Lu3GaO6 (Cmc21) by LDA, of the electrons alone, at long wavelengths → refr. index 2.083, linear birefringence 0.046
LiTaIr2 (Fm-3m), temperature: 300 by scattering in proportion to the density of states in r²SCAN with spin-orbit coupling → Seebeck coefficient α (no doping, 300 K, 1/τ ∝ DOS) 29 μV/K
CeMgPt (P-62m) by PBE → magnetization M 0.25 μB per atom
NaZn2InSe4 (R-3m) by the Wannier-Mott model (on r²SCAN's masses and permittivity) → theoretical exciton binding energy Eb accounted for in the optical band gap 0.04 eV
SrLaNI2 (C2/m) by r²SCAN+rVV10 → calculated density 5.10 g/cm^3, E_compound − E_competing phases 44 meV atom⁻¹, atomization energy per atom 4.53 eV/atom
AgCNO (Cmcm) by r²SCAN+D4 → magnetization M 0.00 μB per atom
double perovskite Ba2ScTaO6 (Fm-3m) by r²SCAN → energy cost of O2 loss 11.16 eV per molecule, mass loss as O2 in the first decomposition step 10.1 %
neodymium ditelluride (NdTe2) (I4/mmm) by PBE → V/N 31.2 Å3/atom; vs experimental value: NdTe2 (P4/nmm): volume = 29.30 Å³/atom (diffraction)
Ba2BiInTe5 (Cmc21) by r²SCAN+rVV10 → E_f -1.18 eV/atom
Cs2Co3F12 (C2/m) by r²SCAN+U → calculated density 3.91 g/cm^3, E_compound − E_competing phases 20 meV atom⁻¹
IrSiSb (Pmn21) by r²SCAN → magnetization M 0.00 μB per atom
CaBiO2Cl (P21/m) by HSE06 → theoretical minimum direct band gap 4.64 eV, calculated density 5.25 g/cm^3, E_compound − E_competing phases 19 meV atom⁻¹
thallium selenite (Tl2SeO3) (Cmc21) by r²SCAN → E_f -0.88 eV/atom
Cs2PtHg (P-3m1) by r²SCAN+rVV10 → magnetization M 0.00 μB per atom
cesium hexachloroniobate(V) (CsNbCl6) (P-31c) by PBE → magnetization M 0.00 μB per atom
BiTh2O5I (P4/nmm) by r²SCAN+rVV10 → V/N 17.9 Å3/atom
LaPt3S4 (Pm-3n) by r²SCAN → V/N 19.1 Å3/atom
Cr2O3F (Amm2) by HSE06 → theoretical minimum direct band gap 0.91 eV, calculated density 4.78 g/cm^3
RbSb (P212121) by PBE → V/N 44.9 Å3/atom; vs experimental value: volume = 42.17 Å³/atom (diffraction)
Cm2Zr3O9 (P1) by r²SCAN → calculated density 8.32 g/cm^3, E_compound − E_competing phases 50 meV atom⁻¹, atomization energy per atom 7.21 eV/atom
Li2YGe (Fm-3m) by r²SCAN → E_f -0.38 eV/atom
BaHfV2O8 (C2/m) by DD-r²SCANH with spin-orbit coupling → theoretical electronic band gap 6.00 eV
CaSc2F8 (C222) by HSE06 → E_f -4.08 eV/atom
β-ferric molybdate by r²SCAN+U → maximum on-site magnetic moment 4.03 μ_B, net magnetization 0.00 T, lowest energy among non-FM spin configurations, referenced to FM -7 meV per magnetic atom; vs experimental value: Fe2Mo3O12 (monoclinic, P21/c): ordered moment = 4.34 μB (for Fe, 2 K, average over the Fe sites, powder neutron diffraction)
Na2WO4 (P2/c) by PBE → theoretical electronic band gap 3.56 eV
Pa2Ir2In (P4/mbm) by r²SCAN → magnetization M 0.00 μB per atom
MgMnS2 (P2221) by r²SCAN → calculated density 3.40 g/cm^3, E_compound − E_competing phases 48 meV atom⁻¹, atomization energy per atom 4.06 eV/atom
Li2SiN2 (I-42d) by evGW0 from r²SCAN → minimum direct band gap (evGW0) 6.25 eV
CoNi14In7 (Amm2), compare: mixture by LDA → LDA equilibrium volume 13.16 Å3/atom, formation energy in the local density approximation -0.117 eV/atom, largest magnetic moment on any atom from DFT-LDA 1.09 μ_B
MnAlSi (Fdd2) by PBE → calculated density 4.97 g/cm^3, E_compound − E_competing phases 31 meV atom⁻¹, atomization energy per atom 4.32 eV/atom
CaNb3O6 (Immm) by r²SCAN → mean energy of the filled oxygen p states -6.00 eV
LiPdBe (P4/nmm) by r²SCAN → calculated density 5.09 g/cm^3, E_compound − E_competing phases 25 meV atom⁻¹, atomization energy per atom 3.53 eV/atom, D(EF) 0.31 per eV per atom